In the lab, P (Cmce) shows a volume of 19.03 Å³/atom (293 K, diffraction). We ran vdW-DF3-opt2 on P [R-3m] (started as C2/m) and found that its mean atomic volume is 18.0 A^3/atom. When As2Bi3Ga5 [I-4m2] is calculated with PET-MAD-S 1.6 (machine-learned potential), the mean atomic volume is 28.2 A^3/atom. When Ir2Nb3Zr3 [Pmm2] is calculated with r²SCAN, the mean atomic volume is 18.3 A^3/atom. In experiments on unstrained C13H10N4O5 (C2), the volume is 9.89 Å³/atom (120 K, diffraction). When C13H10N4O5 [C2] (ε_biax = +3% in the (010) plane) is calculated with r2SCAN+D3(BJ), the mean atomic volume is 9.9 A^3/atom. When H6MgSr2 [P-3m1] is calculated with r²SCAN, the mean atomic volume is 12.1 A^3/atom. When In2S8Zn5 [I-4m2] (under uniaxial strain of +0.8% in the [110] direction) is calculated with GGA-PBEsol, the mean atomic volume is 21.1 A^3/atom. As measured, CH2ClI (Pna21) has a volume of 20.71 Å³/atom (180 K, diffraction). When CH2ClI [Pna21] is calculated with r2SCAN+D3(BJ), the mean atomic volume is 19.8 A^3/atom. Experiment gives NbSe2 (P-6m2) a volume of 22.24 Å³/atom (diffraction). We ran r²SCAN on niobium(IV) selenide (NbSe2) [P42/mnm] and found that its mean atomic volume is 23.5 A^3/atom. In the lab, unstrained InTe (Fm-3m) shows a volume of 29.22 Å³/atom (diffraction). When tetragonal InTe [I4/mcm] (-0.8% biaxial strain in the (100) plane) is calculated with PET-OMat-S (machine-learned potential), the mean atomic volume is 33.5 A^3/atom. We ran GGA-PBEsol on AlAs6GaIn4 [Cm] and found that its mean atomic volume is 26.3 A^3/atom. Experiment gives NbSn2 (Fddd) at ambient pressure a volume of 22.12 Å³/atom (diffraction). We ran GGA-PBEsol on NbSn2 [Fddd] (at 1 GPa) and found that its mean atomic volume is 21.7 A^3/atom. When B2Mn6Si [Immm] is calculated with r²SCAN, the mean atomic volume is 9.4 A^3/atom.